hybrid DFT (HSE06) run on tetragonal K2CAs2 [I4/mmm, no. 139] finished: energy at which optical absorption first reaches 10 per micrometre = 2.158 eV, reflectance R at λ = 589 nm = 27.41 %, refractive index at 589 nm = 3.172, extinction coefficient at 589 nm = 0.271, refractive index at 193 nm = 1.942, extinction coefficient at 193 nm = 0.989
DFT (r2SCAN) run on alpha-Ga2O3 [R-3c, no. 167], shear strain of +2.25% between the [11-20] and [1-100] directions finished: energy at which optical absorption first reaches 10 per micrometre = 4.825 eV, reflectance R at λ = 589 nm = 11.01 %, refractive index at 589 nm = 1.993, extinction coefficient at 589 nm = 0.000, refractive index at 193 nm = 2.256, extinction coefficient at 193 nm = 0.302; vs experiment: Ga2O3 (R-3c): refractive index 2.01 (film, 269 nm, at 633 nm, spectroscopic ellipsometry)
DFT (PBEsol) run on ε-Bi2O3 [Pccn, no. 56] finished: energy at which optical absorption first reaches 10 per micrometre = 3.083 eV, reflectance R at λ = 589 nm = 21.59 %, refractive index at 589 nm = 2.736, extinction coefficient at 589 nm = 0.000, refractive index at 193 nm = 2.031, extinction coefficient at 193 nm = 1.788; vs experiment: Bi2O3 (P21/c): refractive index 2.45 (at 589 nm)
DFT (r2SCAN) run on monoclinic Al2TaNbO8 [P2, no. 3] finished: energy at which optical absorption first reaches 10 per micrometre = 4.246 eV, reflectance R at λ = 589 nm = 14.68 %, refractive index at 589 nm = 2.242, extinction coefficient at 589 nm = 0.000, refractive index at 193 nm = 1.938, extinction coefficient at 193 nm = 1.223
r2SCAN0 run on tetragonal Bi4Ti3O12 [I4/mmm, no. 139], under 7.5 GPa (remark: doubtful: the result may have an error that comes from the set-up or the analysis) finished: energy at which optical absorption first reaches 10 per micrometre = 5.431 eV, reflectance R at λ = 589 nm = 17.38 %, refractive index at 589 nm = 2.430, refractive index at 193 nm = 3.694, extinction coefficient at 193 nm = 1.204; vs experiment: Bi4Ti3O12 (phase not stated) at ambient pressure: refractive index 2.6725 (at 589 nm)
DFT (PBEsol) run on Pb4GeS5 [I4], -2.4% biaxial strain in the (001) plane finished: energy at which optical absorption first reaches 10 per micrometre = 1.140 eV, reflectance R at λ = 589 nm = 50.16 %, refractive index at 589 nm = 5.073, extinction coefficient at 589 nm = 1.958, refractive index at 193 nm = 1.106, extinction coefficient at 193 nm = 1.858
DFT (r2SCAN) run on trigonal In2Al6Sb5As3 [P3m1, no. 156], (0001) in-plane biaxial strain of -1% finished: energy at which optical absorption first reaches 10 per micrometre = 2.516 eV, reflectance R at λ = 589 nm = 33.62 %, refractive index at 589 nm = 3.749, extinction coefficient at 589 nm = 0.197, refractive index at 193 nm = 1.084, extinction coefficient at 193 nm = 2.401
DFT (r2SCAN) run on tetragonal Pb3GeSe4 [I4/mmm, no. 139], same cell size and shape as Pb3SnSe4 finished: energy at which optical absorption first reaches 10 per micrometre = 1.419 eV, reflectance R at λ = 589 nm = 54.75 %, refractive index at 589 nm = 5.732, extinction coefficient at 589 nm = 2.312, refractive index at 193 nm = 0.772, extinction coefficient at 193 nm = 1.331
rSCAN run on tetragonal Ba3GeTe4 [P4/mmm, no. 123] finished: energy at which optical absorption first reaches 10 per micrometre = 1.366 eV, reflectance R at λ = 589 nm = 15.53 %, refractive index at 589 nm = 1.945, extinction coefficient at 589 nm = 0.733, refractive index at 193 nm = 1.673, extinction coefficient at 193 nm = 1.771
rVV10 run on rhombohedral CSe2 [R-3c, no. 167], under 1 GPa finished: energy at which optical absorption first reaches 10 per micrometre = 2.029 eV, reflectance R at λ = 589 nm = 40.20 %, refractive index at 589 nm = 4.322, extinction coefficient at 589 nm = 0.764, refractive index at 193 nm = 1.625, extinction coefficient at 193 nm = 0.445
hybrid DFT (HSE06) run on orthorhombic SrPbPBr [Pmm2, no. 25] finished: energy at which optical absorption first reaches 10 per micrometre = 2.152 eV, reflectance R at λ = 589 nm = 27.93 %, refractive index at 589 nm = 3.206, extinction coefficient at 589 nm = 0.319, refractive index at 193 nm = 1.330, extinction coefficient at 193 nm = 1.273
DFT (r2SCAN) run on SrPbMgH6 [P3m1] finished: energy at which optical absorption first reaches 10 per micrometre = 3.220 eV, reflectance R at λ = 589 nm = 22.46 %, refractive index at 589 nm = 2.802, extinction coefficient at 589 nm = 0.000, refractive index at 193 nm = 1.455, extinction coefficient at 193 nm = 1.536
hybrid DFT (HSE06) run on InGa3PSb3 [Amm2], +1.5% biaxial strain in the (100) plane finished: energy at which optical absorption first reaches 10 per micrometre = 1.796 eV, reflectance R at λ = 589 nm = 39.34 %, refractive index at 589 nm = 4.119, refractive index at 193 nm = 1.083, extinction coefficient at 193 nm = 2.560
TASK run on trigonal HfSn2S4Se2 [P-3m1, no. 164] finished: energy at which optical absorption first reaches 10 per micrometre = 2.936 eV, reflectance R at λ = 589 nm = 23.75 %, refractive index at 589 nm = 2.900, extinction coefficient at 589 nm = 0.047, refractive index at 193 nm = 2.868, extinction coefficient at 193 nm = 1.770
HSEsol run on MgCd3SeTe3 [P3m1] finished: energy at which optical absorption first reaches 10 per micrometre = 2.869 eV, reflectance R at λ = 589 nm = 21.64 %, refractive index at 589 nm = 2.733, extinction coefficient at 589 nm = 0.126, refractive index at 193 nm = 1.762, extinction coefficient at 193 nm = 2.167
hybrid DFT (HSE06) run on orthorhombic AgH2OCl [Pmma, no. 51], (001) in-plane biaxial strain of +2% finished: energy at which optical absorption first reaches 10 per micrometre = 5.155 eV, reflectance R at λ = 589 nm = 7.915 %, refractive index at 589 nm = 1.783, extinction coefficient at 589 nm = 0.000, refractive index at 193 nm = 1.905, extinction coefficient at 193 nm = 0.495